Compound; Space group; Case; Theory; Result; observed
wolframite-type MgWO4; -; [100] axis strained uniaxially by +1.5%; GGA-PBEsol; "lowest optical phonon at the zone centre (negative if imaginary) 99.47 cm⁻¹; mean electronic relative permittivity 4.411; long-wavelength refractive index (mean over directions) 2.100"; unstrained MgWO4 (P2/c): refractive index = 2.016 (at 1064 nm, middle principal value, prisms)
In2GaAl2BAs6; No. 1; ordered, space group P1, 60% unlike pairs; PET-OMAD-S+D3(BJ) (machine-learned potential); "longitudinal speed of sound in a polycrystal 4.791 km/s; transverse speed of sound in a polycrystal 2.614 km/s; elastic Debye temperature 309.6 K"; -